DFT results

Compound & Symmetry & System & Method & Remark & Result & experiment \\
\hline
hcp Ni & P6$_{3}$/mmc, no. 194 & - & EAM (force field) & without LO-TO splitting & ω$_{max}$(Γ) 331 cm^-1 & - \\
LiMg2Ag & Fm-3m & +1.5% uniaxial strain along [111] & r2SCAN & - & unit-cell parameter a 6.647 Å; theoretical density 3.696 g/cm^3; mean NN distance 2.867 Å; shortest center-to-vertex distance in the Mg coordination polyhedron 2.867 Å; longest Mg–X distance (X = first-shell neighbor) 2.913 Å; average lateral strain -0.243 % & - \\
Mo1 Se1 Te1 & - & sheet, +4.8% biaxial strain in its plane & PBE & - & strain energy per atom 50.49 meV/atom; average in-plane stress σ$_{2D}$ (+ tensile, − compressive) 4.639 N/m & - \\
Au4 Cu2 In3 Pd3 & P3m1, no. 156 & - & MACE-MPA-0 (machine-learned potential) & without LO-TO splitting & ω$_{max}$(Γ) 279 cm^-1 & - \\
Pb2HfNbO6 & I4/m & - & PBE & - & cell volume per atom 14 Å3/atom & - \\
Al2 Hf1 O6 Sr1 & P4/mmm, no. 123 & at 10 GPa & PET-OMAD-S (machine-learned potential) & - & cell volume per atom 9 Å3/atom & - \\
cubic inverse perovskite Ca$_{3}$GeO & - & - & HSE06 & - & theoretical smallest direct gap 0.606 eV & Ca3GeO (Imma): band gap 0.8 eV (powder, diffuse reflectance) \\
Ba2 O6 Sn1 Ti1 & P4/mmm, no. 123 & +3% uniaxial strain along [110] & r2SCAN & doubtful & effective mass of electrons 0.75 m0 & - \\